First-principles data

formula & space group & method & remark & static k value & experiment \\
\hline
ZnAl2O4 spinel & Fd-3m & DFT (PBEsol) & - & 9.0 & static permittivity 8.5 (microwave dielectric measurement) \\
CoNb2O6 & Pbcn & BLYP & - & 32.4 & static permittivity 22 (ceramic, at 6.7 GHz) \\
gamma-CuI & F-43m & r²SCAN0 & - & 6.2 & static permittivity 6.5 \\
CuSO4 & Pnma & PBEsol+U & on the crystal relaxed again in that, with a U of 7 eV on Cu & 8.7 & static permittivity 10.3 (298 K, at 60 MHz) \\
cubic ScF3 & - & HSE06 hybrid DFT & - & 7.0 & - \\
TiBa2Ge2O8 & Cmm2 & r2SCAN meta-GGA & - & 22.3 & - \\
perovskite ZnKF3 & - & r²SCAN0 & - & 8.0 & static permittivity 8.6 (single crystal, infrared reflectivity at room temperature) \\
SnCdP2 chalcopyrite & - & PBE+D3 & - & 15.3 & static permittivity 11.8 (chalcopyrite, 300 K, unpolarized, infrared) \\
spinel Cr2CdO4 & - & PBEsol+U & on the crystal relaxed again in that, with a U of 2.8 eV on Cr & 10.6 & - \\
VCuLiO4 & Imma & r²SCAN+rVV10, with HSE06's ε∞ & - & 11.2 & static permittivity 7.4 (single crystal, along a, 2 K, linear background of quasi-static polarisation loops) \\
B4C & Cm & r²SCANh & - & 7.6 & B4C (rhombohedral, R-3m): static permittivity 10 \\
sellaite (MgF2) & - & DFT (PBEsol) & - & 5.4 & static permittivity 5 (bulk value) \\
Ca2MgSi2O7 & P-421m & HSE06+D3 & - & 10.2 & static permittivity 11.83 (in the basal plane, two-terminal capacitance at 1 MHz) \\
green phase CuSm2BaO5 & - & DFT (PBE) & - & 25.3 & static permittivity 19.6 (ceramic, at 11.36 GHz) \\
double perovskite Ba2MgWO6 & Fm-3m & DFT (PBEsol) & - & 22.3 & static permittivity 20 (perovskite, ceramic, microwave frequency) \\
orthorhombic PbCsBr3 & - & r²SCAN+D4 & - & 19.3 & static permittivity 20.5 (MHz dielectric measurement) \\
rock salt CdO & - & r²SCAN0 & - & 15.9 & static permittivity 22 \\
calcite-type FeCO3 & - & HSE06+D3 & D3 may have made this false & 7.6 & static permittivity 6.78 (siderite, natural mineral) \\
LiBaF3 & Pm-3m & RPBE & - & 31.6 & static permittivity 11.71 (cubic) \\
Dy-211 (CuDy2BaO5) & - & BLYP & - & 24.5 & static permittivity 14.9 (ceramic, at 10.56 GHz) \\
ZnEr2BaO5 & Pnma & r²SCAN+D4 & - & 18.0 & static permittivity 16.3 (ceramic, at 9.9 GHz) \\
magnesite (MgCO3) & R-3c & r2SCAN meta-GGA & - & 6.5 & static permittivity 8.1 (291 K, at 0.2 MHz) \\
cubic BaF2 & Fm-3m & r²SCAN+rVV10 & - & 7.4 & static permittivity 7.34 (temperature doubtful, printed as about 20 K) \\
scheelite-type WPbO4 & I41/a & HSE06 hybrid DFT & - & 32.6 & static permittivity 21.4 (ceramic, microwave frequency) \\